When Sc5Ga2Bi2 in Cmce is calculated with r2SCAN+rVV10 (remark: the magnetic order is undecided), the site magnetic moment (max.) is 0.19 μB, the volume magnetization μ0M is 0.05 T and the spin polarization ratio at the Fermi energy (absolute value) is 29 %.
We ran DFT (r2SCAN) on K4MnO4 in P-1 (remark: the magnetic order is undecided) and found that its site magnetic moment (max.) is 2.26 μB, its volume magnetization μ0M is 0.00 T and its energy change from FM to the most stable non-FM ordering is 0.0 meV per magnetic atom.
We ran DFT (r2SCAN) on AlCrO3 in R-3 and found that its site magnetic moment (max.) is 2.38 μB, its volume magnetization μ0M is 0.00 T and its energy change from FM to the most stable non-FM ordering is -97 meV per magnetic atom.
We ran DFT (r2SCAN) on Y12Co6Cu in Im-3 and found that its site magnetic moment (max.) is 0.91 μB, its volume magnetization μ0M is 0.07 T, its spin polarization ratio at the Fermi energy (absolute value) is 1 % and its energy change from FM to the most stable non-FM ordering is 5 meV per magnetic atom.
When Fe3Rh in P4/mmm is calculated with DFT (r2SCAN), the site magnetic moment (max.) is 3.13 μB, the volume magnetization μ0M is 2.22 T, the spin polarization ratio at the Fermi energy (absolute value) is 35 % and the energy change from FM to the most stable non-FM ordering is 204 meV per magnetic atom. When Fe0.75Rh0.25 (alloy) is measured, the saturation moment per atom is 2.39 μB (0 K).
When Cr3SiB4 in Pmmm is calculated with DFT (r2SCAN), the site magnetic moment (max.) is 1.62 μB, the volume magnetization μ0M is 0.00 T, the spin polarization ratio at the Fermi energy (absolute value) is 0.00 % and the energy change from FM to the most stable non-FM ordering is -45 meV per magnetic atom.
We ran r2SCAN+rVV10 on Nb4WSe10 in R3m (remark: the magnetic order is undecided) and found that its site magnetic moment (max.) is 0.53 μB, its volume magnetization μ0M is 0.12 T, its spin polarization ratio at the Fermi energy (absolute value) is 67 % and its energy change from FM to the most stable non-FM ordering is 0.0 meV per magnetic atom.
We ran DFT (r2SCAN) on Ba2MnS3 in Pnma and found that its site magnetic moment (max.) is 4.11 μB, its volume magnetization μ0M is 0.00 T and its energy change from FM to the most stable non-FM ordering is -46 meV per magnetic atom. When it is measured, the ordered moment is 3.38 μB (orthorhombic Pnma, single crystal, for Mn, 4 K, single-crystal neutron diffraction).
When EuYSi4N7 in P63mc is calculated with DFT (r2SCAN) (remark: the magnetic order is undecided), the site magnetic moment (max.) is 6.87 μB, the volume magnetization μ0M is 0.53 T and the energy change from FM to the most stable non-FM ordering is 1 meV per magnetic atom.
When calcite-type FeBO3 is calculated with DFT (r2SCAN), the site magnetic moment (max.) is 3.94 μB, the volume magnetization μ0M is 0.00 T and the energy change from FM to the most stable non-FM ordering is -165 meV per magnetic atom. Experiment gives it an ordered moment of 4.7 μB (for Fe, 77 K) and a saturation magnetisation of 0.011 T (calcite type, 300 K, weak ferromagnetic moment).
We ran DFT (r2SCAN) on Mn3Sn2 in Pnma (remark: the magnetic order is undecided) and found that its site magnetic moment (max.) is 3.74 μB, its volume magnetization μ0M is 1.34 T, its spin polarization ratio at the Fermi energy (absolute value) is 50 % and its energy change from FM to the most stable non-FM ordering is 1 meV per magnetic atom. In experiments on it, the ordered moment is 2.3 μB (powder, for Mn, neutron diffraction at low temperature).
We ran DFT (r2SCAN) on Mo3Fe3C in Fd-3m and found that its site magnetic moment (max.) is 2.78 μB, its volume magnetization μ0M is 1.01 T, its spin polarization ratio at the Fermi energy (absolute value) is 15 % and its energy change from FM to the most stable non-FM ordering is 128 meV per magnetic atom.
When MnGa4O8 in C2/m is calculated with DFT (r2SCAN) (remark: the magnetic order is undecided), the site magnetic moment (max.) is 2.50 μB, the volume magnetization μ0M is 0.25 T and the energy change from FM to the most stable non-FM ordering is 0.0 meV per magnetic atom.
We ran DFT (r2SCAN) on CsCl-type GdAl and found that its site magnetic moment (max.) is 7.28 μB, its volume magnetization μ0M is 0.00 T, its spin polarization ratio at the Fermi energy (absolute value) is 0.00 % and its energy change from FM to the most stable non-FM ordering is -57 meV per magnetic atom.
We ran DFT (r2SCAN) on hexagonal Mn3Sn in P63/mmc and found that its site magnetic moment (max.) is 3.90 μB, its volume magnetization μ0M is 0.00 T, its spin polarization ratio at the Fermi energy (absolute value) is 0.00 % and its energy change from FM to the most stable non-FM ordering is -37 meV per magnetic atom. Measurements on Mn3Sn (P63/mmc) find an ordered moment of 3 μB (hexagonal, AB-stacked breathing kagome, for Mn, neutron diffraction).
When Co7Ir in Fm-3m is calculated with DFT (r2SCAN), the site magnetic moment (max.) is 2.02 μB, the volume magnetization μ0M is 1.81 T, the spin polarization ratio at the Fermi energy (absolute value) is 49 % and the energy change from FM to the most stable non-FM ordering is 141 meV per magnetic atom.